Q: What does WC give for SrZrO3 (space group R-3c)?
A: The V/N is 14 Å3/atom.
As measured, SrZrO3 (Pnma) has a volume of 13.79 Å³/atom (diffraction).